Crystal & Symmetry & System & observed & Theory & Calculated band gap [eV] \\
\hline
B1 KCl & - & - & band gap = 8.4 eV (rocksalt) & HSE06@PBE & 6.55 \\
Sc$_{3}$Ag$_{2}$Cu & P$\bar{3}$m1, trigonal & - & - & HSE06 & 0.00 \\
CdS & P3m1, trigonal & - & CdS (hexagonal (greenockite)): band gap = 2.42 eV (direct) & HSE06 & 2.14 \\
InAl$_{4}$NSb$_{4}$ & R3m, rhombohedral & - & - & HSE06 & 0.00 \\
YCr2Si2 & I4/mmm & +1% biaxial strain in the (001) plane & - & PBEsol+DMFT & 0.00 \\
C$_{8}$H$_{6}$S$_{2}$ & P2$_{1}$/c, monoclinic & uniaxial [001] strain of +1.5%, laterally clamped & - & rVV10 & 2.38 \\
ordered Sr$_{0.75}$Ca$_{0.25}$S & P4/mmm, tetragonal & - & - & DD-RSH-CAM & 3.99 \\
ZnO & P3m1, trigonal & - & ZnO (phase not stated): band gap = 3.2 eV (probably optical gap) & LAK & 1.40 \\
C$_{3}$F$_{6}$ & P$\bar{1}$, triclinic & at p = 2 GPa & - & LDA & 4.74 \\
Ag5Al7 & Amm2 & - & - & HSE06 & 0.00 \\
TiSnPtSe$_{6}$ & P3m1, trigonal & - & - & r2SCAN+D3(BJ) & 0.00 \\
MgPbHg6Se8 & Pm & - & - & HSE06 & 0.67 \\
HfZrVS$_{6}$ & Cm, monoclinic & spins antiparallel between neighbouring (010) planes & - & LDA & 0.00 \\
WIrCoCu & F$\bar{4}$3m, cubic & at p = 2 GPa & - & r2SCAN-L & 0.00 \\
BeZn$_{2}$Se$_{2}$Te & P3m1, trigonal & - & - & DD-r2SCANH & 1.96 \\
TiMoS$_{3}$Se & R3m, rhombohedral & - & - & HSE06+D3(BJ) & 0.00 \\
V$_{3}$Ta$_{2}$Al & P4/mmm, tetragonal & - & - & SOGGA & 0.00 \\
Sn$_{4}$FeAl$_{2}$O & P$\bar{3}$m1, trigonal & - & - & GAM & 0.00 \\
θ-Al$_{2}$Cu & I4/mcm, tetragonal & (100) in-plane biaxial strain of +2.4%, no out-of-plane cell relaxation & unstrained Al2Cu (Al2Cu type, I4/mcm): band gap = 0 eV (a metal, no gap) & HSE06 & 0.00 \\
MgGeO3 & Pbca & -0.75% biaxial strain in the (001) plane & unstrained MgGeO3 (Pbca): optical gap = 5.68 eV (polycrystal, 295 K, diffuse reflectance) & HSE06 & 5.07 \\
TaCo & R-3m & - & - & r2SCAN+SOC & 0.00 \\
La$_{2}$Sc$_{4}$As$_{2}$S & Cm, monoclinic & (001) in-plane biaxial strain of -2.4%, no out-of-plane cell relaxation & - & HSE06 & 0.00 \\
Fe$_{7}$Pt & Cmmm, orthorhombic & (010) plane strained biaxially by +1% & - & PBEsol & 0.00 \\
Ba2TlSbO6 & Fm-3m & -3% biaxial strain in the (001) plane & - & r2SCAN & 0.64 \\